Computed values

According to vdW-DF-C09, the (10-10) surface of Hf3Co2Au3 (P-62m) (12.0 Å film) has a near-Fermi-level density of states (DOS, window half-width ≈ 0.2 eV) of 0.618 states/eV per atom.
According to MACE-MPA-0 (machine-learned potential), a neutral iron antisite on the nickel site (FeNi) (site 5 of 5) in Ni<sub>8</sub>PtFe<sub>3</sub> (P2/m) (24-atom host supercell, chemical potentials taken from the elemental phases) has an energy of formation of 0.23 eV.
According to rev-vdW-DF2, a Cu<sub>4</sub>ScLa(10-10) slab (P6/mmm) (slab thickness = 14.6 Å) (remark: doubtful: it includes the strain energy of another functional's geometry) has a specific surface energy of 1.42 J/m².
According to PBEsol, a GaAuTe<sub>3</sub>(010) slab (P-1) (slab thickness = 6.4 Å) has a specific surface energy of 0.22 J/m².
According to HSE06+D3(BJ), a sheet of NbWMoSe6 (Cm) (1 layer) has a near-Fermi-level density of states (DOS, window half-width ≈ 0.2 eV) of 0.358 states/eV per atom.
According to r2SCAN, In substituting for Sn (4-fold site) in Ba2Ag4Sn3Bi (P-4m2) (1 in 12) has a ΔE<sub>sub</sub> of -0.06 eV.
At the HSEsol level, a 2D slab of Mn<sub>2</sub>GeI<sub>6</sub> (P-31m) (1-layer slab) (remark: not the ground state) shows a largest local spin magnetic moment μ<sub>spin</sub> of 4.535 Bohr magnetons.
According to PBEsol, P substituting for S (next to 2 Mo and 1 W) in W2TiMoS8 (Pmm2) (1 in 32) has a near-Fermi-level density of states (DOS, window half-width ≈ 0.4 eV) of 0.347 states/eV per atom.
According to PET-OMat-S (machine-learned potential), rhenium incorporated on the vanadium sublattice (Re<sub>V</sub>) in D022 Al<sub>3</sub>V (sublattice concentration 1/9) has a ΔE<sub>sub</sub> of 0.27 eV.
At the r2SCAN level, molybdenum incorporated on the silicon sublattice (MoSi) in sinoite (Si<sub>2</sub>N<sub>2</sub>O) (sublattice concentration 1/24) shows a calculated max. energy gap near E<sub>F</sub> of 1.907 eV and a calculated ε(lowest unoccupied) − ε(highest occupied) of 1.907 eV.
According to r2SCAN, GaNiZr (P-62m) has an average volume per atom of 15.5 Å^3/atom.
According to HSE06, tin incorporated on the gallium sublattice (SnGa) (site 1 of 3) in Ga<sub>4</sub>InCu<sub>3</sub>Y<sub>2</sub> (C222) (sublattice concentration 1/12) has a near-Fermi-level density of states (DOS, window half-width ≈ 0.4 eV) of 0.289 states/eV per atom.
According to LDA+U, ordered Hf<sub>0.25</sub>Zr<sub>0.25</sub>Ti<sub>0.5</sub>O<sub>2</sub> (P2) (remark: doubtful: it includes the strain energy of another functional's geometry) has a mixing energy relative to ZrTiO<sub>4</sub> and HfTiO<sub>4</sub> in the P2/c structure of -10.51 meV/atom.
According to HSEsol, the (110) surface of Mg2Nb2O7 (C2/m) (5.2 Å film) has a calculated bandgap energy of 5.30 eV.
At the r²SCAN+D3(BJ) level, an AgPdYMg(110) slab (F-43m) (slab thickness = 21.6 Å) shows a near-Fermi-level density of states (DOS, window half-width ≈ 0.2 eV) of 0.636 states/eV per atom.
At the LDA level, a 2D slab of Ga<sub>2</sub>Te<sub>5</sub> (C2/m) (2-layer slab) shows an ionization potential (IP) of 5.05 eV.
According to HSE06, vanadium incorporated on the niobium sublattice in Nb<sub>2</sub>TaC<sub>2</sub> (R-3m) (sublattice concentration 1/14) has a ΔE<sub>sub</sub> of 0.38 eV.
According to SevenNet-l3i5 (machine-learned potential), Au<sub>6</sub>PdBa<sub>2</sub>Si (R-3m) has an elastic tensor component C<sub>44</sub> of 21.61 GPa, a ν (Hill average) of 0.398, an isotropic aggregate V<sub>P</sub> of 2.881 km s⁻¹, a speed of sound (shear waves, polycrystal) of 1.187 km s⁻¹ and a Θ<sub>D</sub> (elastic) of 137.0 K.
At the PBEsol+U level, Fe substituting for Pt in Ba3PtO4 (I4/mmm) (1 in 4) shows a net spin magnetisation per cell of 4 Bohr magnetons and a largest local spin magnetic moment μ<sub>spin</sub> of 3.607 Bohr magnetons.
According to PET-OMAD-S (machine-learned potential), the (010) surface of Hf3Rh2CuGaAl2 (Amm2) (6.2 Å film) has a specific surface energy of 2.10 J/m².
At the rev-vdW-DF2 level, a Cd<sub>2</sub>SrGe<sub>2</sub>(100) slab (I4/mmm) (slab thickness = 8.9 Å) shows a workfunction of 3.57 eV.
According to PBEsol, phosphorus incorporated on the oxygen sublattice (PO) in InRuBa<sub>2</sub>O<sub>6</sub> (Fm-3m) (sublattice concentration 1/18) (remark: not the ground state; doubtful: the moment doesn't fit the electron count, so bands are partly filled on this k-mesh) has a calculated ε(lowest unoccupied) − ε(highest occupied) of 0.000 eV.
At the r2SCAN level, copper incorporated on the cobalt sublattice (CuCo) in L21 AlCo<sub>2</sub>Mn (sublattice concentration 1/16) shows a near-Fermi-level density of states (DOS, window half-width ≈ 0.4 eV) of 0.582 states/eV per atom, a spin polarization around the Fermi energy of 27.59 %, a net spin magnetisation per cell of 34.58 Bohr magnetons and a largest local spin magnetic moment μ<sub>spin</sub> of 3.033 Bohr magnetons.
As measured, undoped TaYO4 (C2/c) has a band gap of 5.0 eV (transmittance). At the HSE06 level, molybdenum incorporated on the tantalum sublattice (MoTa) in M-TaYO<sub>4</sub> (dopant: Mo, 25%) shows a calculated max. energy gap near E<sub>F</sub> of 2.233 eV, a calculated ε(lowest unoccupied) − ε(highest occupied) of 2.046 eV, a net spin magnetisation per cell of 1 Bohr magnetons and a largest local spin magnetic moment μ<sub>spin</sub> of 0.551 Bohr magnetons.